Computed values

| Formula | Space group | System | Functional | Result | observed |
|---|---|---|---|---|---|
| MoSi2C3 | #156 | - | r²SCAN | density 4.658 g/cm3; average distance from each atom to its closest neighbor 1.909 Å; length of lattice vector a 3.100 Å; c-axis lattice parameter 8.060 Å; mean distance d_avg of the 4 nearest atoms from the Mo site 2.041 Å | - |
| fcc Al | - | under biaxial strain of -0.8% in the (111) plane | PBEsol | intrinsic resistivity at 300 K 2.3 uOhm cm | unstrained Al (Fm-3m): resistivity = 2.65 μΩ cm (293 K) |
| cubic LuH2 | - | - | r²SCAN | intrinsic resistivity at 300 K 14.0 uOhm cm | resistivity = 9.3 μΩ cm (cubic fluorite, 295 K, four-probe resistivity) |
| ScPd2Ga | Fm-3m | - | LDA (VWN) | computed bandgap 0.00 eV | - |
| TaNb | #221 | - | MACE-MPA-0 (machine-learned potential) | ΔEf 0.00 eV atom⁻¹ | - |
| Nowotny–Juza LiMgAs | - | under 10 GPa | PET-OMat-S (machine-learned potential) | lattice thermal conductivity (κxx + κyy + κzz)/3 at 300 K 20.69 W/mK; orientation-averaged phonon thermal conductivity at 300 K for isotopically pure material 20.98 W/mK | - |
| NaInS2 | #166 | - | TASK | computed bandgap 3.12 eV | band gap = 2.3 eV |
| rock-salt BaTe | #225 | under uniaxial strain of +0.75% in the [110] direction | HSEsol | computed lowest direct band-gap energy E_dir 2.584 eV | - |
| CdSnSeTe | #156 | - | PBEsol | average DOS within approximately ±0.2 eV of the Fermi level 0.063 states/eV per atom | - |
| CsCl-type RuSi | Pm-3m | +1.5% uniaxial strain along [110] | PBE | lowest ω_opt(Γ) (< 0 if imaginary) 186.3 cm^-1 | - |
| sphalerite ZnTe | - | under 3 GPa | MS2 | volume per atom 26.4 Å^3/atom | ZnTe (F-43m) at ambient pressure: volume = 28.22 Å³/atom (diffraction) |
| B2NP | #156 | under biaxial strain of -1.5% in the (0001) plane | GFN1-xTB (tight binding) | electron effective mass m* 0.98 m0 | - |
| YBi2O4Cl | #123 | - | PBEsol | volume per atom 16.3 Å^3/atom | volume = 16.46 Å³/atom (diffraction) |
| Mg2AgRh | Fm-3m | - | BLYP | computed bandgap 0.00 eV | - |
| zinc-blende GaAs | #216 | under biaxial strain of +2.4% in the (001) plane | Tersoff (force field) | volume per atom 23.2 Å^3/atom | unstrained GaAs (F-43m): volume = 22.59 Å³/atom (diffraction) |
| B2 ScMg | - | - | PBEsol | average DOS within approximately ±0.2 eV of the Fermi level 1.219 states/eV per atom; mean Fermi velocity ⟨vF⟩ 3.091 10⁵ m/s; G_VRH 29.98 GPa; VRH Young's modulus 75.38 GPa; elastic stiffness c11 66.77 GPa; elastic stiffness c12 44.20 GPa | - |
| Pb4Te3Se | Pm-3m | - | PBEsol | Debye temperature derived from elastic moduli 189.2 K | - |
| MgHgSe2 | #156 | - | PET-MAD-S 1.6 (machine-learned potential) | ΔEf -0.85 eV atom⁻¹ | - |
| beta-LiAl | - | under uniaxial strain of +1.5% in the [111] direction | r²SCAN | phonon-limited basal-plane resistivity at 300 K 40.43 uOhm cm; c-axis resistivity due to electron-phonon scattering at 300 K 32.74 uOhm cm; λ 0.227; electron mean free path at 300 K 15.99 nm | unstrained LiAl (Fd-3m): resistivity = 27 μΩ cm (295 K); unstrained LiAl (NaTl type, Fd-3m): resistivity = 10 μΩ cm (approximate value) |
| c-BN | - | under uniaxial strain of +2.4% in the [110] direction | LDA | electron effective mass m* 0.39 m0 | - |
| Ga2BP3 | #156 | - | r²SCAN | volume per atom 17.6 Å^3/atom | - |
| TaN | P63/mmc | - | r²SCAN | average DOS within approximately ±0.2 eV of the Fermi level 0.143 states/eV per atom | - |
| CsCl-type TiAl | - | - | WC | volume per atom 15.8 Å^3/atom | - |
| MgCd2Te3 | #119 | - | PET-OMAD-S (machine-learned potential) | ΔEf -0.53 eV atom⁻¹ | - |
| CaF2-type PtGa2 | - | under biaxial strain of -2% in the (110) plane | PBEsol | average DOS within approximately ±0.2 eV of the Fermi level 0.372 states/eV per atom; mean Fermi velocity ⟨vF⟩ 10.61 10⁵ m/s; isotropically averaged Drude plasma energy 8.329 eV; orientationally averaged ρλ figure of merit 8.019 10⁻¹⁶ Ω m²; avg. in-plane stress (+ = tension) -3.193 GPa | - |
| rock-salt HfC | #225 | - | PBEsol | average DOS within approximately ±0.4 eV of the Fermi level 0.149 states/eV per atom; G_VRH 190.1 GPa; VRH Young's modulus 457.0 GPa; elastic stiffness c11 547.9 GPa; elastic stiffness c12 109.5 GPa; elastic stiffness c44 172.8 GPa | shear modulus = 179 GPa (ceramic, 298 K, self-bonded sintered compact), Young's modulus = 424 GPa (rock salt), C11 = 500 GPa, C12 = 114 GPa (B1 NaCl, 298 K), C44 = 180 GPa (B1 NaCl, 298 K) |
| antifluorite Li2Se | Fm-3m | +2% biaxial strain in the (111) plane, other dimensions held | PBE0 | computed bandgap 4.86 eV | - |
| VNb3N4 | P-6m2 | on the lattice of VW3N4 | WC | average DOS within approximately ±0.2 eV of the Fermi level 0.127 states/eV per atom | - |
| Au | Fm-3m | - | PET-OMAD-S (machine-learned potential) | incompressibility 161 GPa | bulk modulus = 167 GPa (fcc, 298 K) |
| RhAl3 | #221 | - | PBEsol | average DOS within approximately ±0.2 eV of the Fermi level 0.314 states/eV per atom; G_VRH 52.44 GPa; VRH Young's modulus 140.6 GPa; elastic stiffness c11 216.6 GPa; elastic stiffness c12 112.7 GPa; elastic stiffness c44 52.76 GPa | - |
| Cu3Au-type PtCu3 | - | under biaxial strain of -0.75% in the (111) plane | MEAM (force field) | lowest ω_opt(Γ) (< 0 if imaginary) 108.8 cm^-1 | - |
| hexagonal close-packed Y | - | - | PBEsol | elastic stiffness c13 24.14 GPa; elastic stiffness c33 83.40 GPa; elastic stiffness c44 25.93 GPa; isotropic Poisson ratio (VRH) 0.239; longitudinal wave velocity of the polycrystalline aggregate 4.061 km s⁻¹; transverse elastic wave velocity in the polycrystal 2.378 km s⁻¹ | C13 = 21 GPa (hcp, single crystal, 350 K), C33 = 76.9 GPa, C44 = 24.3 GPa (single crystal), Poisson's ratio = 0.265 (derived from other measured elastic data), longitudinal speed of sound = 4280 m/s (α), transverse speed of sound = 2420 m/s (α) |